Computed values

Be2 Eu2 Si4 Y1 (space group #65)
functional: r²SCAN
volume: 18.9 Å³ per atom

F6 Ti1 Zr1 (space group #225)
functional: HSE
volume: 17.6 Å³ per atom
lab value: volume = 17.29 Å³/atom (diffraction)

KNiSn (space group P4/nmm)
functional: r²SCAN
volume: 27.2 Å³ per atom

Ca1 H5 La1 (space group #156)
functional: r2SCANh
volume: 13.1 Å³ per atom

Bi2 Ca1 S4 (space group #166)
functional: r2SCAN+rVV10
volume: 25.4 Å³ per atom

Al1 Mg1 N3 Zr1 (space group #160)
functional: r²SCAN
volume: 11.3 Å³ per atom

potassium calcium chloride (space group #63)
functional: r²SCAN
volume: 27.6 Å³ per atom

Al3 Bi5 Br12 (space group #155)
functional: r2SCAN+D4
volume: 37.7 Å³ per atom

stannite-type copper cobalt tin selenide
functional: r²SCAN
volume: 22.6 Å³ per atom
lab value: volume = 22.72 Å³/atom (diffraction)

Cs5 Pt4 Tl1 (space group #82)
functional: GGA-PBE
volume: 41.1 Å³ per atom

Fe2 W1 (space group #227)
functional: GGA-PBE
volume: 12.3 Å³ per atom

tantalum dioxychloride (space group #63)
functional: r2SCAN+rVV10
volume: 15.8 Å³ per atom